Calculated properties

Within PBE, Co2FeZn (P4/mmm) (remark: doubtful) is found to have a length of lattice vector c of 5.708 Å. Within PBEsol, GaAlP2 (P-4m2) (+3% uniaxial strain along [100]) is found to have a length of lattice vector c of 5.373 Å, a crystallographic density Dx of 3.200 g/cm3, a mean distance to the closest neighbouring atom of 2.364 Å, a shortest bond length from P to its first coordination sphere of 2.363 Å, a largest P–ligand distance in the first coordination shell of 2.385 Å and an average strain perpendicular to the loading direction of -0.744 %. HfCrCSi (R3m) (at p = 6 GPa) was studied in PBE (remark: doubtful), where its length of lattice vector c equals 18.63 Å. Within PBE+D3(BJ), I-AuBr (under biaxial strain of +3% in the (001) plane) (remark: doubtful) is found to have a length of lattice vector c of 8.949 Å, a mean distance to the closest neighbouring atom of 2.451 Å, a shortest bond length from Au to its first coordination sphere of 2.451 Å and a largest Au–ligand distance in the first coordination shell of 2.451 Å. In the lab, unstrained AuBr (I41/amd) shows a = 6.94, c = 9.252 Å (diffraction).